{"compound": "scandium titanium oxide (Sc6Ti2O13)", "space_group": "#8", "method": "DFT-r2SCAN", "calculated band gap [eV]": 3.8}
{"compound": "barium zinc nitride (BaZn2N2)", "space_group": "#141", "system": "(102) surface plane", "method": "DFT-r2SCAN", "remark": "may be polar", "surface energy [J/m²]": 0.9}
{"compound": "A15 Mo3Ir", "system": "(310) surface plane", "method": "DFT-PBEsol", "surface energy [J/m²]": 3.2}
{"compound": "zirconium titanium nitride (ZrTiN2)", "space_group": "#141", "system": "spin-orbit: if heavy", "method": "DFT-r2SCAN", "logarithmic mean energy of the phonons that couple in r2SCAN, with any correction for spin-orbit coupling [meV]": 24.0, "London penetration depth without defects in r2SCAN, with any correction for spin-orbit coupling [nm]": 37, "coherence length without defects in r2SCAN, with any correction for spin-orbit coupling [nm]": 28, "spread of the superconducting gap over the Fermi surface in r2SCAN, with any correction for spin-orbit coupling [%]": 32, "product of λ and the phonons' mean square energy in r2SCAN, with any correction for spin-orbit coupling [meV²]": 1143}
{"compound": "GeSiB5", "space_group": "Cm", "method": "G0W0 from r2SCAN", "calculated excess of the least direct gap over the band gap by G0W0, before the exciton [eV]": 0.61}
{"compound": "K2WO3(TeO3)", "space_group": "P213", "method": "DFT-HSE06", "volume [Å³ per atom]": 16}
{"compound": "half-Heusler NbCoSn", "system": "temperature: 300, bands: hse06, carriers: holes, doping: 19", "method": "r2SCAN's bands fitted to HSE06's (with spin-orbit coupling)", "band gap of the bands used, in HSE06 with spin-orbit coupling [eV]": 1.41}
{"compound": "magnesium titanium vanadium oxide (MgTiV2O8)", "space_group": "#2", "method": "r2SCAN+U", "energy of formation [eV per atom]": -2.7}
{"compound": "MgZr(BO3)2", "space_group": "#148", "system": "temperature: 300", "method": "DFT-r2SCAN", "lattice thermal conductivity along c at 300 K by the Boltzmann equation in r2SCAN [W/(m K)]": 7.76}
{"compound": "silver zinc gallium sulfide (AgZnGaS3)", "space_group": "#8", "method": "DFT-r2SCAN", "volume [Å³ per atom]": 21}
{"compound": "Pb2ZrTiO6", "space_group": "R3m", "method": "r2SCANh", "electronic permittivity": 5.77, "lowest optical vibration at Γ [cm⁻¹]": 32, "highest vibration at Γ, with the longitudinal shift [cm⁻¹]": 817, "experimental value": "PbZr0.5Ti0.5O3 (perovskite, P4mm): electronic permittivity = 5.64 (film, spectroscopic ellipsometry)"}
{"compound": "VMoO5", "space_group": "P4/n", "method": "DFT-HSE06", "calculated least direct gap [eV]": 3.06, "experimental value": "optical gap = 0.9 eV (direct allowed extrapolation, lower of two edges, photoacoustic spectroscopy)"}
{"compound": "Sc2PS", "space_group": "#166", "method": "r2SCAN, from the Fermi surface", "mean plasma frequency [eV]": 4.96}
{"compound": "sodium zirconium selenide (NaZrSe2)", "space_group": "#141", "method": "DFT-r2SCAN", "density [g/cm³]": 5.21, "energy above competing phases [meV/atom]": 122, "cohesive energy [eV/atom]": 4.38, "states at Fermi level [per eV per atom]": 0.46}
{"compound": "aluminum nitride", "space_group": "#55", "method": "DFT-r2SCAN", "density [g/cm³]": 3.25, "energy above competing phases [meV/atom]": 10, "cohesive energy [eV/atom]": 5.81, "experimental value": "AlN (P63mc): cohesive energy = 267 kcal/mol, or 5.79 eV per atom; AlN (hexagonal, P63mc): density = 3.25 g/cm³ (293 K)"}
{"compound": "neodymium thorium nitride (Nd3Th4N7)", "space_group": "#146", "method": "DFT-r2SCAN", "width of the clear window above the lowest plasmon [eV]": 0.40, "width of the hyperbolic range of photon energy [eV]": 0.00, "chroma C*": 54, "lightness L*": 44, "redness a*": 54, "yellowness b*": 0.0}
{"compound": "K3SrHf2W2O12", "space_group": "#115", "method": "r2SCAN+rVV10", "spin polarisation of the current, negative for the minority spin [%]": 0.00, "root-mean-square Fermi velocity [10⁵ m/s]": 4.51, "lowest plasma frequency of any direction [eV]": 2.71, "resistivity times mean free path [10⁻¹⁶ Ω m²]": 30.1, "resistivity times mean free path, along the best axis [10⁻¹⁶ Ω m²]": 30.0, "resistivity times mean free path, along the worst axis [10⁻¹⁶ Ω m²]": 30.2}
{"compound": "cesium dithionate", "space_group": "#186", "system": "(10-10) surface plane", "method": "r2SCAN+rVV10", "surface energy [J/m²]": 0.3}
{"compound": "iron tungsten oxide (FeW2O6)", "space_group": "#2", "method": "r2SCAN+U", "energy of formation [eV per atom]": -1.9}
{"compound": "lanthanum bismuth hafnium oxide (La2BiHfO4)", "space_group": "#123", "method": "r2SCAN, from the optical spectrum", "plasma energy of the free electrons [eV]": 3.89}
{"compound": "CsTaB2O6", "space_group": "#31", "method": "DFT-r2SCAN", "electronic permittivity": 3.21, "lowest optical vibration at Γ [cm⁻¹]": 14, "highest vibration at Γ, with the longitudinal shift [cm⁻¹]": 1533}
{"compound": "K4TeO5", "space_group": "I4", "method": "DFT-HSE06", "calculated least direct gap [eV]": 3.54}
{"compound": "zirconium titanium oxide (ZrTi2O6)", "space_group": "#1", "method": "the Bethe-Salpeter equation (on r2SCAN's bands)", "binding energy of the lowest singlet exciton by the Bethe-Salpeter equation [eV]": 0.524, "height of the lowest singlet exciton above the lowest triplet [meV]": 69.5, "best-polarised oscillator strength of the first bright exciton [per nm³]": 1.8, "total oscillator strength of the first bright exciton [per nm³]": 0.59, "separation of the lowest singlet from the first that isn't dark [meV]": 0.000, "height of the first bright exciton above the lowest singlet [meV]": 0.000}
{"compound": "Ta7Fe17Al8 intermetallic", "space_group": "#225", "method": "DFT-r2SCAN", "density [g/cm³]": 10.14, "energy above competing phases [meV/atom]": 47, "cohesive energy [eV/atom]": 5.35, "states at Fermi level [per eV per atom]": 0.28}
{"compound": "LaRuSn3", "space_group": "Pm-3n", "system": "gap: HSE06", "method": "an index that was given by hand", "remark": "with an index that was given by hand", "mask's difference in best focus between two pitches [nm]": 7.2, "thickness for an optical density of 3 at 193 nm [nm]": 45, "contrast of the mask's dense lines [%]": 94.0, "film's refractive index n at 193 nm": 1.80, "film's extinction coefficient k at 193 nm": 2.34}
{"compound": "CaBi2 intermetallic", "space_group": "#65", "method": "r2SCAN+rVV10", "volume [Å³ per atom]": 31, "experimental value": "CaBi2 (Cmcm): volume = 30.82 Å³/atom (diffraction)"}
{"compound": "Be12SiB6", "space_group": "#8", "method": "r2SCAN, for the best-conducting or the mean polarisation", "energy of the lowest plasmon for the best-conducting or the mean polarisation [eV]": 2.19}
{"compound": "magnesium molybdenum oxide (MgMo6O12)", "space_group": "#148", "method": "DFT-r2SCAN", "density [g/cm³]": 5.82, "energy above competing phases [meV/atom]": 121, "cohesive energy [eV/atom]": 5.71}
{"compound": "zincblende magnesium sulfide", "system": "temperature: 300", "method": "DFT-r2SCAN", "lattice thermal conductivity in its best direction at 300 K by the Boltzmann equation in r2SCAN [W/(m K)]": 43.33, "mean lattice thermal conductivity with one isotope of each element at 300 K by the Boltzmann equation in r2SCAN [W/(m K)]": 46.00, "share of the heat-carrying phonons' scattering that is by four-phonon collisions at 300 K by the Boltzmann equation in r2SCAN [%]": 11.7, "free path beyond which half of the heat is carried at 300 K by the Boltzmann equation in r2SCAN [nm]": 65.5, "lattice thermal conductivity along a at 300 K by the Boltzmann equation in r2SCAN [W/(m K)]": 43.33, "lattice thermal conductivity along b at 300 K by the Boltzmann equation in r2SCAN [W/(m K)]": 43.33}
{"compound": "Ni2RhIr2 intermetallic", "space_group": "#63", "method": "DFT-r2SCAN", "remark": "the magnetic order is undecided", "net moment [μB per atom]": 0.5}
{"compound": "niobium nickel boride (Nb5Ni2B5)", "space_group": "#63", "system": "(131) surface plane, ISPIN = 1", "method": "DFT-r2SCAN", "surface energy [J/m²]": 3.2}
{"compound": "LiMg4Cd2Ga intermetallic", "space_group": "#140", "system": "(111) surface plane", "method": "DFT-r2SCAN", "surface energy [J/m²]": 0.7}